{"compound": "Dy2Ni2Tl", "space_group": "Cmmm, No. 65", "method": "DFT (r2SCAN)", "ΔEf [eV per atom]": -0.5}
{"compound": "ZnIn2SnP4", "space_group": "I-4", "method": "hybrid DFT (HSE06)", "ΔEf [eV per atom]": -0.3}
{"compound": "Sc3AsTe3", "space_group": "P21/m, No. 11", "method": "r2SCAN+rVV10", "ΔEf [eV per atom]": -1.4}
{"compound": "CdIn4Sb4Se", "space_group": "R3m, No. 160", "method": "r2SCAN+rVV10", "ΔEf [eV per atom]": -0.3}
{"compound": "CuSn2As3", "space_group": "Cc, No. 9", "method": "DFT (r2SCAN)", "ΔEf [eV per atom]": -0.1}
{"compound": "Cs2CaSe2", "space_group": "Ibam", "method": "r2SCAN+rVV10", "ΔEf [eV per atom]": -1.7}
{"compound": "lithium diselenide", "space_group": "P-1, No. 2", "method": "DFT (r2SCAN)", "ΔEf [eV per atom]": -1.0}
{"compound": "Mg7MnSc16O32", "space_group": "P-43m, No. 215", "method": "r2SCAN0", "ΔEf [eV per atom]": -3.6}
{"compound": "Cs12SrHg11Sb12Se36", "space_group": "Cm, No. 8", "method": "HSEsol", "ΔEf [eV per atom]": -0.7}
{"compound": "Ni3Se8", "space_group": "R-3, No. 148", "method": "DFT (r2SCAN)", "ΔEf [eV per atom]": -0.2}
{"compound": "Ag12Al11SbSe12S12", "space_group": "P1, No. 1", "method": "r2SCANh", "ΔEf [eV per atom]": -0.8}
{"compound": "GdCuPb", "space_group": "P63/mmc, No. 194", "method": "DFT (r2SCAN)", "ΔEf [eV per atom]": -0.4}
{"compound": "Be2GeSiP4", "space_group": "I-4", "method": "r2SCANh", "ΔEf [eV per atom]": -0.4}
{"compound": "LaGaTe2", "space_group": "P21/m, No. 11", "method": "HSE06+D3", "ΔEf [eV per atom]": -1.3}
{"compound": "TaGa2", "space_group": "P6222, No. 180", "method": "DFT (r2SCAN)", "ΔEf [eV per atom]": 0.0}
{"compound": "Y4Co4Ga", "space_group": "C2/m, No. 12", "method": "DFT (r2SCAN)", "ΔEf [eV per atom]": -0.2}
{"compound": "CaSi2B2O8", "space_group": "P-1, No. 2", "method": "r2SCAN+rVV10", "ΔEf [eV per atom]": -2.9}
{"compound": "SrSI", "space_group": "C2/m", "method": "r2SCAN+rVV10", "ΔEf [eV per atom]": -1.8}
{"compound": "Ta3V7Si6", "space_group": "Cm, No. 8", "method": "DFT-PBEsol", "ΔEf [eV per atom]": -0.6}
{"compound": "AlGeTe", "space_group": "R-3m, No. 166", "method": "r2SCAN+D4", "ΔEf [eV per atom]": -0.3}
{"compound": "Sc8CN3", "space_group": "R-3m, No. 166", "method": "r2SCAN+rVV10", "ΔEf [eV per atom]": -1.3}
{"compound": "Ag16Hg8Ge7TcO32", "space_group": "P2", "method": "DFT (r2SCAN)", "ΔEf [eV per atom]": -0.8}
{"compound": "Sr3Ga2N4", "space_group": "Pnna", "method": "DFT (r2SCAN)", "ΔEf [eV per atom]": -0.8}
{"compound": "TmPt", "space_group": "Pnma", "method": "DFT (r2SCAN)", "ΔEf [eV per atom]": -1.4, "measured": "formation enthalpy = -242 kJ/mol (powder, direct synthesis calorimetry)"}